Computed values

K3NbS4 [Pnma] was studied in r2SCAN+rVV10, where its formation energy per atom equals -1.5 eV per atom. WS2: monolayer WS2 with 3 S removed, structure 858de2 was studied in DFT (r2SCAN), where its E − E_start equals -0.24 eV. epsilon-magnesium phosphate hydroxide was studied in DFT (r2SCAN), where its formation energy per atom equals -2.6 eV per atom. Within our DFT code (PBEsol), MoS2: monolayer MoS2 with 2 C and 2 H added, and 2 S removed, structure 7280d9 is found to have an E − E_start of 0.51 eV. Ba2CuO2Br [Pmmn] was studied in r2SCAN+rVV10, where its density equals 4.91 g/cc, its E_compound − E_competing phases equals 55 meV/atom and its cohesive energy of the solid equals 4.85 eV per atom. 550 °C-annealed GaP with an AlP content of 40% and beryllium doping of 10^17.85 cm⁻³ (growth conditions: 1000 °C, anion share 0.45, 10^−1 bar hydrogen) was studied in VASP (PBEsol), where its log₁₀ of the hole density in cm⁻³ equals 17.76, its acceptor level above the valence band maximum equals 0.0561 eV, its log10 of the compensating charge concentration in cm⁻³ equals 12.92 and its thermodynamic supersaturation equals -0.997 eV. YCuSe2 [P3m1, no. 156] was studied in DFT (r2SCAN), where its computed E_gap equals 1.4 eV. Mg3Pd13Sb2 [P4/mmm, no. 123] was studied in DFT (r2SCAN), where its density equals 9.51 g/cc, its E_compound − E_competing phases equals 9 meV/atom, its cohesive energy of the solid equals 4.02 eV per atom and its DOS(E_F) equals 0.50 per eV per atom. Within DFT (r2SCAN), AcRuGa2 [P21/m] is found to have a magnetization M of 0.0 μB/atom. ThTaN3 [R3c, no. 161] was studied in DFT (r2SCAN), where its volume per atom equals 13 Å³/atom. Mg2Pt [I4/mcm, no. 140] was studied in DFT (r2SCAN), where its density equals 7.23 g/cc, its E_compound − E_competing phases equals -18 meV/atom, its cohesive energy of the solid equals 3.78 eV per atom and its DOS(E_F) equals 0.23 per eV per atom. Within VASP (PBE), Cu grown on −2%-strained Pd(100) at 300 K and a deposition rate of 0.02 ML/s is found to have an adatom diffusion barrier on a flat terrace of 0.631 eV, a step-descent barrier of 0.490 eV, a decimal logarithm of the island density per square centimetre of 13.07, a seed-layer fraction not covered at 1 monolayers of 1.81 % and an atoms incorporated in the seed via site exchange of 0.0 %. KNaS [Pnma, no. 62] was studied in an estimate of Eu²⁺'s light (r2SCAN+U ΔSCF and a learned potential's force constants, scaled to measurement), where its predicted 5d → 4f emission energy E_em of Eu²⁺ equals 2.44 eV. Within DFT (r2SCAN), BaZrTeO6 [P312, no. 149] is found to have a density of 5.15 g/cc, an E_compound − E_competing phases of 14 meV/atom and a cohesive energy of the solid of 5.54 eV per atom. Within DFT (PBEsol), KSrBi2O6 [Pmc21] is found to have a formation energy per atom of -1.6 eV per atom. Within VASP (PBE, half hole), the O-bridged dimer structure H3CO-Si-O-Si-OH is found to have a core-level shift (CLS) of O 1s of 0.44 eV and a Si 2p CLS (right atom) of 1.59 eV. Within our DFT code (PBEsol), SiO2: α-quartz with 1 C, 1 Na and 1 O added, in charge state +1, structure f7f709 is found to have an E − E_start of -0.09 eV. Pt2Be [I4/mcm, no. 140] was studied in DFT (PBE), where its density equals 17.07 g/cc, its cohesive energy of the solid equals 5.41 eV per atom and its DOS(E_F) equals 0.50 per eV per atom. Within DFT (r2SCAN), the (20-1) surface of TiP2 [C2/m] is found to have a surface formation energy of 0.2 J m⁻². the (331) SrLuPd2 surface [Fm-3m, no. 225] was studied in DFT (r2SCAN), where its surface formation energy equals 0.8 J m⁻². The (0001) surface of CaCuAs [P63/mmc] was studied in r2SCAN+rVV10, where its surface formation energy equals 1.3 J m⁻². Ba in 30 nm of Ga25In11N36 was studied in VASP (PBE+U), where its trap energy measured from the top of the valence band equals 0.9954 eV, its electron capture barrier equals 0.323 eV, its log10 of the Shockley–Read–Hall lifetime equals -6.06 s and its log10 of the internal quantum efficiency (IQE) at 10 A/cm² equals 1.91 %. LiTlSO4 [P63] was studied in r2SCAN+rVV10, where its density equals 4.97 g/cc, its E_compound − E_competing phases equals 0 meV/atom and its cohesive energy of the solid equals 4.38 eV per atom. Within r2SCAN+rVV10, the (001) surface of LiCoAs [P4/nmm] (no spin) is found to have a surface formation energy of 0.6 J m⁻². NiPtSn2 [P-6m2] was studied in DFT (r2SCAN), where its magnetization M equals 0.0 μB/atom. lithium ditungstate (Li2W2O7) [I4/mmm, no. 139] was studied in r2SCAN+D4, where its density equals 6.51 g/cc and its E_compound − E_competing phases equals 178 meV/atom. Within r2SCAN+rVV10, aluminium trifluoride (AlF3) [P6/mmm, no. 191] is found to have a volume per atom of 12 Å³/atom. Experiment gives AlF3 (R-3c) a volume of 10.90 Å³/atom (diffraction). Within DFT (r2SCAN), wurtzite magnesium selenide is found to have a volume per atom of 26 Å³/atom. V8C7 [Fm-3m, no. 225] was studied in r2SCAN+rVV10, where its formation energy per atom equals -0.6 eV per atom. Within DFT (r2SCAN), AlPO4 [Cmcm] is found to have a magnetization M of 0.0 μB/atom. the C-terminated 3C-SiC(111) surface with 2/3 ML N and 1/3 ML CH3 at a strain of −0.5% was studied in DFT (PBEsol), where its grafting energy (ΔE_graft) equals -0.474 eV per site. Within DFT (r2SCAN), Pb2CdF6 [Immm, no. 71] is found to have a magnetization M of 0.0 μB/atom.